tetragonal In2AsSb (P-4m2), -0.75% biaxial strain in the (100) plane by PET-OMAD-S+D3(BJ) (machine-learned potential) -> cell volume per atom 30.0 Å³ per atom
PbCdBr4, 2D form, +0.5% biaxial strain in its plane by DFT-PBEsol -> reciprocal of the direction-averaged inverse hole effective mass 1.125 m₀, strain-induced change in total energy 0.128 meV atom⁻¹, mean in-plane stress (σ_xx + σ_yy)/2 (negative in compression) 0.136 N/m
orthorhombic TaNbW2Se8 (Cmmm) by PET-OMAD-S (machine-learned potential) (remark: without LO-TO splitting) -> maximum zone-center phonon frequency (no LO-TO splitting) 315 cm^-1
trigonal Ga5AlN6 (P3m1) by GLLB-SC -> average electron effective mass 0.22 m₀
orthorhombic Ru4IrCu3Al6 (Amm2), +4.5% shear strain between [001] and [010] by DFT (LDA) -> density of states within about 0.4 eV of the Fermi energy 0.501 states/eV per atom
Hf3TiO8 (Amm2) by DFT-PBEsol (remark: doubtful) -> reciprocal of the direction-averaged inverse hole effective mass 1.542 m₀
SnPtS3Se, 2D form by HSE03 (remark: doubtful) -> electron affinity (EA) 4.85 eV
tetragonal HfTiC2 (P4/mmm) by DFT-PBEsol -> theoretical band-gap energy 0.00 eV
orthorhombic nickel germanide by DFT (LDA) -> density of states within about 0.2 eV of the Fermi energy 0.303 states/eV per atom
orthorhombic Sn2GeSi2 (Imm2), -1.2% uniaxial strain along [100] by GFN1-xTB (tight binding) -> strain-induced change in total energy 0.801 meV atom⁻¹, applied uniaxial stress (σ > 0 for tension) -0.787 GPa
hexagonal iron germanide by AM05 -> density of states within about 0.2 eV of the Fermi energy 0.799 states/eV per atom, spin polarization around the Fermi energy -58.79 %, largest local magnetic moment (spin contribution) 1.332 μB; vs experiment: ordered moment 1.7 μB (hexagonal, for Fe, neutron diffraction)
Sr3Ti2PbO9 (P4/mmm) by revPBE+U -> average electron effective mass 0.31 m₀
V2Se3Te, 2D form, -1.2% biaxial strain in its plane by DFT-r2SCAN -> theoretical band-gap energy 0.27 eV
simple cubic bismuth by PET-MAD-S 1.6 (machine-learned potential) -> cell volume per atom 34.5 Å³ per atom; vs experiment: Bi (R-3m): volume 35.38 Å³/atom (diffraction)
ScTi4TaGa8 (C2/m) by DFT (LDA) (remark: doubtful: it includes the strain energy of another functional's geometry) -> formation energy from the elements -0.46 eV/atom
lithium niobite (LiNbO2), +1% biaxial strain in the (11-20) plane by HSE06@PBE -> theoretical band-gap energy 2.31 eV
PtS (P42/mmc), +1% biaxial strain in the (001) plane by GW (G0W0@PBE) -> theoretical minimum direct band gap 1.201 eV; vs experiment: unstrained PtS (P42/mmc): optical gap 0.8 eV (300 K, direct)
tetragonal Pb2SnGe (P-4m2), -2% uniaxial strain along [110] by DFT (LDA) -> density of states within about 0.2 eV of the Fermi energy 0.138 states/eV per atom, strain-induced change in total energy 1.563 meV atom⁻¹, applied uniaxial stress (σ > 0 for tension) -0.769 GPa
NaCl-type magnesium telluride, +1.5% biaxial strain in the (001) plane by DFT-PBEsol -> strain-induced change in total energy 3.766 meV atom⁻¹, average in-plane stress (tensile positive) 1.526 GPa
TiCoZn2 (Fm-3m), on the lattice of TiPdZn2 by PW91 -> net magnetic moment μ 0.00 Bohr magnetons per atom
hexagonal InGaAl2N4 (P-6m2), at 8 GPa by DFT-r2SCAN -> relative volume change -4.055 %
trigonal LuInGa2O6 (P-3m1), on the lattice of ScInGa2O6 by DFT-PBEsol (remark: doubtful) -> theoretical band-gap energy 2.14 eV
rhombohedral Cs2LiScCl6 (R-3m) by DFT-PBEsol -> cell volume per atom 26.7 Å³ per atom; vs experiment: volume 27.66 Å³/atom (diffraction)
anatase-type zirconium dioxide (I41/amd), -1.5% biaxial strain in the (001) plane by SCAN -> strain-induced change in total energy 5.674 meV atom⁻¹, average in-plane stress (tensile positive) -3.985 GPa